DFT results

With optB88-vdW, we obtain for hexagonal HfCoGa (P-62m, no. 189) (under biaxial strain of -4.5% in the (10-10) plane) a volume of 14.5 Å³/atom.
Calculations on hexagonal LuAuSn (P6_3mc, no. 186) (pressure: 3 GPa) with GGA-PBEsol yield a lattice constant a of 4.564 Å, a lattice constant c of 7.113 Å, a density of 12.70 g/cm³, a mean distance to the nearest neighbour of 2.790 Å, a shortest distance from Sn to its first shell of neighbours of 2.732 Å and a longest distance from Sn to its first shell of neighbours of 3.277 Å.
With GGA-PBE, we obtain for rhombohedral MoS2 (R-3m, no. 166) a density of states within about 0.2 eV of the Fermi level of 0.332 states/eV per atom.
Calculations on tetragonal Mg17La2Co4 (I-42m, no. 121) with GGA-PBE yield a lattice constant a of 9.821 Å and a lattice constant c of 9.928 Å.
Calculations on a 2D sheet of ordered Hg0.5Zn0.5Br2 with HSE06@PBE yield a computed smallest direct gap of 3.264 eV.
Calculations on hexagonal CrNiAs (P-62m, no. 189) with GGA-PBE yield a magnetic moment of 0.94 μB/atom. When CrNiAs (P-62m) is measured, the saturation moment per atom is 0.3713 μB (powder, 4.2 K, SQUID magnetometry).
Calculations on tetragonal SrFe2PbO6 (P4/mmm, no. 123) (pressure: 8 GPa) with DFT-LDA (remark: doubtful) yield a magnetic moment of 0.58 μB/atom.
With GGA-PBE, we obtain for Ta2O5 (Pmmn) (+2.25% biaxial strain in the (010) plane) a hole mass (harmonic mean over directions) of 2.442 m_e, an energy relative to the unstrained cell of 11.68 meV/atom and a mean in-plane stress, positive in tension of 5.768 GPa.
Calculations on trigonal TaWNbP3 (P3m1, no. 156) with MACE-MPA-0 (machine-learned potential) yield a bulk modulus of 226 GPa.
With GGA-PBE, we obtain for a 2D sheet of InTe a formation energy of -0.34 eV/atom.
Calculations on WS3 (P-421m) with GGA-PBEsol (remark: doubtful: it includes the strain energy of another functional's geometry) yield a formation energy of -0.15 eV/atom.
With GGA-PBE, we obtain for rhombohedral Li4MnCo3O8 (R-3m, no. 166) a formation energy of -1.59 eV/atom.
Calculations on hexagonal ordered Ta0.5Nb0.5P (P-6, no. 174) with GGA-PBEsol (remark: doubtful: it includes the strain energy of another functional's geometry) yield a formation energy of -0.45 eV/atom.
Calculations on orthorhombic Ru2WVO8 (Cmmm, no. 65) with r2SCAN+rVV10 yield a volume of 10.4 Å³/atom.
With PBE0@PBE, we obtain for cubic ZnSO4 (F-43m, no. 216) a computed band gap of 7.27 eV.
With PET-OMat-S (machine-learned potential), we obtain for tetragonal YAlAs2 (P4/mmm, no. 123) an elastic constant C44 of 21.43 GPa, a Poisson's ratio (Hill average) of 0.298, a longitudinal speed of sound in a polycrystal of 5.084 km/s, a transverse speed of sound in a polycrystal of 2.725 km/s and an elastic Debye temperature of 320.2 K.